Calculated properties

When triclinic B10 O21 Pb6 [P-1] is calculated with r2SCAN, the elastic constant C24 is 25.5 GPa, the elastic constant C25 is -9.5 GPa, the elastic constant C26 is -1.0 GPa, the elastic constant C34 is 17.9 GPa, the elastic constant C35 is -9.9 GPa and the elastic constant C36 is -9.4 GPa.

We ran r2SCAN+rVV10 on orthorhombic Br7 In1 Na2 Pb2 [Imm2] and found that its average Bader charge of Na is 0.88 e, its average Bader charge of Pb is 1.19 e, its average Bader charge of In is 0.77 e and its average Bader charge of Br is -0.70 e.

We ran r2SCAN on ZrNbPd [P4/nmm] and found that its B_0 is 145 GPa.

When NaYbNiWO6 [P21] is calculated with HSE06, the highest Ni on-site moment magnitude within atom-centered spheres is 1.72 μB and the highest Yb on-site moment magnitude within atom-centered spheres is 0.99 μB.

Measurements on Cu2 Zn1 Zr1 (Fm-3m) find a volume of 14.75 Å³/atom (diffraction). When cubic Cu2 Zn1 Zr1 [Fm-3m] is calculated with r2SCAN, the volume is 14.6 A^3/atom.

When monoclinic Cu1 Np1 O8 Sc2 [C2/m] is calculated with r2SCAN+U (remark: Its Cu is formally divalent, but has no moment here. Opposed spins weren't tried, and may lie lower and have a far wider gap, so this state and its values may be false), the mean atoms-in-molecules (AIM) basin volume for Cu is 9.3 Å^3, the mean atoms-in-molecules (AIM) basin volume for Sc is 8.7 Å^3, the mean atoms-in-molecules (AIM) basin volume for Np is 13.1 Å^3 and the mean atoms-in-molecules (AIM) basin volume for O is 13.4 Å^3.

When Rb3CeAc2Te6 [C2/m] is calculated with r2SCAN+rVV10, the average Bader charge of Rb is 0.78 e, the average Bader charge of Ce is 1.74 e, the average Bader charge of Ac is 1.92 e and the average Bader charge of Te is -1.32 e.

We ran r2SCAN on Na3FeS3 [P21/c] and found that its linear pressure coefficient of E_g is -33.3 meV/GPa, its calculated change in band gap per unit volumetric strain is 0.97 eV, its calculated direct band gap deformation potential ∂E_g,dir/∂ln V is 0.78 eV, its volume dependence of the magnetic moment, ∂ln m/∂ln V is 0.06 and its bulk modulus B is 29.1 GPa.

We ran r2SCAN shifted to the HSE06 gap on trigonal Ag1 Cr2 Cs3 O8 [P-3m1] and found that its photon energy hν at the 1 per micron onset of direct absorption is 4.20 eV, its calculated onset energy in excess of the band gap E_g is 0.05 eV, its photon energy hν at the 10 per micron onset of direct absorption is 4.28 eV, its absorption coefficient at 589 nm from direct transitions is 0.00 per μm and its ideal solar cell efficiency η (thickness L = 0.5 μm, direct absorption) is 0.0 %.

We ran r2SCAN on orthorhombic Ga1 Ir1 Nb14 [Cmmm] and found that its average Bader charge of Nb is 0.19 e, its average Bader charge of Ir is -1.90 e and its average Bader charge of Ga is -0.74 e.

When hexagonal ordered Ba0.125Sr0.125Ca0.75 [P-6m2] is calculated with r2SCAN, the NN Ca–Ca separation is 3.98 Å, the shortest Ba–Ca distance is 4.06 Å and the shortest Sr–Ca distance is 4.06 Å.

We ran r2SCAN on monoclinic Au2 La3 N1 [C2/c] and found that its unscreened free-carrier plasma energy ħω_p is 1.96 eV, its smallest principal Drude plasma energy ħω_p is 1.76 eV, its lowest plasmon excitation energy is 10.98 eV, its −Re(ε)/Im(ε) at a wavelength of 633 nm is 0.16, its solar energy absorption of an opaque layer is 51 % and its T_lum (film thickness 10 nm) is 51 %.

We ran r2SCAN+rVV10 on tetragonal Bi2 Rb2 S1 Sc2 [I4/mmm] and found that its reflectivity (450 nm) is 38 %, its reflectivity (550 nm) is 37 %, its reflectivity (633 nm) is 31 % and its reflectivity (650 nm) is 32 %.

When Y10Bi3Sb3 [P-62m] is calculated with r2SCAN+rVV10, the total spin moment (SOC included) is 2.68 μB per formula unit.

We ran r2SCAN+rVV10 on NaTlCaBr4 [Imma] and found that its volume is 33.3 A^3/atom.

We ran r2SCAN on orthorhombic Ca1 In1 Ir1 [Pnma] and found that its principal component of the electric field gradient at the calcium site is 1.53 ×10²¹ V/m², its EFG asymmetry parameter η at the Ca site is 0.35, its Ca quadrupolar coupling constant C_Q (absolute value) is 1.51 MHz, its highest pure quadrupole resonance frequency of calcium is 0.319 MHz, its principal component of the electric field gradient at the indium site is -6.53 ×10²¹ V/m² and its EFG asymmetry parameter η at the In site is 0.47.

When Fe2(TeO3)3 [Pnma] is calculated with r2SCAN+U, the K/G is 1.32, the longitudinal sound velocity v_L is 4.18 km/s, the shear sound velocity is 2.56 km/s, the average sound speed v_avg is 2.83 km/s, the Debye characteristic temperature is 347 K and the minimal lattice thermal conductivity (k_min) is 0.88 W m⁻¹ K⁻¹.

We ran HSE06 on cubic Ca1 Mn3 O12 Sn4 [Im-3] and found that its highest Mn on-site moment magnitude within atom-centered spheres is 4.21 μB.

When monoclinic Ba1 Rh1 Sn1 [C2/m] is calculated with r2SCAN, the interband ε_2 at 3 eV is 8.9 and the interband ε_2 at 5 eV is 5.6.

When cubic Au3 O12 Pd4 Y1 [Im-3] is calculated with r2SCAN, the Fermi-level density of states is 0.43 per eV per atom.

When orthorhombic F2 O4 P1 U1 [Pmmn] is calculated with r2SCAN+rVV10, the O 2p orbital occupancy per atom is 4.8, the DOS-weighted average of E − E_VBM over occupied O 2p states is -3.95 eV, the F 2p orbital occupancy per atom is 5.3 and the DOS-weighted average of E − E_VBM over occupied F 2p states is -4.15 eV.

We ran r2SCAN+rVV10 on orthorhombic Bi1 C1 La3 [Pnma] and found that its Fermi-level density of states is 0.35 per eV per atom.

We ran r2SCAN+U on monoclinic F12 Sr1 Tl2 V3 [C2/m] and found that its shortest V–F distance is 1.88 Å, its shortest Tl–F distance is 2.50 Å and its shortest Sr–F distance is 2.51 Å.

When orthorhombic Sn1 Sr2 [Pnma] is calculated with GW (G0W0 from r2SCAN), the calculated band gap E_g is 0.75 eV.

We ran r2SCAN+rVV10 shifted to the HSE06 gap on orthorhombic Ce1 K1 Se3 Zn1 [Cmcm] and found that its a-axis refractive index at 589 nm is 2.25, its b-axis refractive index at 589 nm is 2.13 and its index of refraction for c-polarized light (589 nm) is 2.25.

When monoclinic O6 Th1 Ti2 [C2/c] is calculated with HSE06, the calculated direct gap E_g^dir is 5.06 eV, the calculated SOC-corrected band gap is 4.87 eV and the calculated E_g^dir (with SOC) is 5.00 eV.

We ran r2SCAN on orthorhombic Ga1 Ti2 V1 [Ama2] and found that its calculated band gap E_g is 0.00 eV.

When monoclinic I6 Nb1 Ti1 [C2/m] is calculated with r2SCAN+U+rVV10, the depth of the opposite-spin VBM below the overall VBM is 1.08 eV and the fully spin-polarised energy range at the bottom of the conduction band is 0.29 eV.

When monoclinic Cr2 Ir2 Ni1 [C2/m] is calculated with r2SCAN, the size of the spin moment per chromium atom with spin-orbit interaction included is 2.36 μB.

When monoclinic Al1 La1 Mg11 [C2/m] is calculated with r2SCAN, the L* value is 90, the CIELAB a* is 1, the CIE b* is 1 and the CIELAB chroma C* is 1.

We ran r2SCAN on triclinic Rh1 S6 V3 [P-1] and found that its elastic constant C11 is 146 GPa, its elastic constant C12 is 35.3 GPa, its elastic constant C13 is 55.9 GPa, its elastic constant C22 is 136 GPa, its elastic constant C23 is 55.9 GPa and its elastic constant C33 is 160 GPa.

When monoclinic C2H4N4S [P2_1/c] is calculated with r2SCAN+rVV10, the conduction-band effective mass is 3.20 m_0.